[PET-OMat-S (machine-learned potential)] Al1 In1 N5 Sc3 [#63]: cell volume per atom = 11.3 A^3/atom
[MACE-MPA-0 (machine-learned potential)] Fe2O3 (iron(III) oxide) [#167]: cell volume per atom = 10.9 A^3/atom [lab value: Fe2O3 (C2/c): volume = 10.07 Å³/atom (293 K, diffraction)]
[DFT-PBEsol] Al2 Ga1 In1 N4 [#8]: cell volume per atom = 11.9 A^3/atom
[MACE-MPA-0 (machine-learned potential)] CdMg2O3 [R3]: cell volume per atom = 13.7 A^3/atom
[DFT-PBEsol] Ge1 Si1 [#45]: cell volume per atom = 19.4 A^3/atom
[MACE-MPA-0 (machine-learned potential)] Al3 In1 N4 [#12]: cell volume per atom = 9.6 A^3/atom
[DFT-PBE] In (indium) [#229]: cell volume per atom = 27.6 A^3/atom [lab value: In (I4/mmm): volume = 26.14 Å³/atom (diffraction)]
[SevenNet-0+D3(BJ) (machine-learned potential)] SbBr3 [C2/m]: cell volume per atom = 33.2 A^3/atom [lab value: SbBr3 (P212121): volume = 34.39 Å³/atom (diffraction)]
[PET-OMat-S (machine-learned potential)] Cd2SeTe [P3m1]: cell volume per atom = 33.1 A^3/atom
[PET-OMat-S (machine-learned potential)] α-calcium hydride: cell volume per atom = 11.9 A^3/atom [lab value: volume = 12.23 Å³/atom (293 K, diffraction)]
[DFT-r2SCAN] Ca1 Cu1 P1 [#194]: cell volume per atom = 18.4 A^3/atom
[non-SCC DFTB (tight binding)] alpha-cristobalite silicon dioxide: cell volume per atom = 13.5 A^3/atom [lab value: volume = 14.36 Å³/atom (301 K, diffraction)]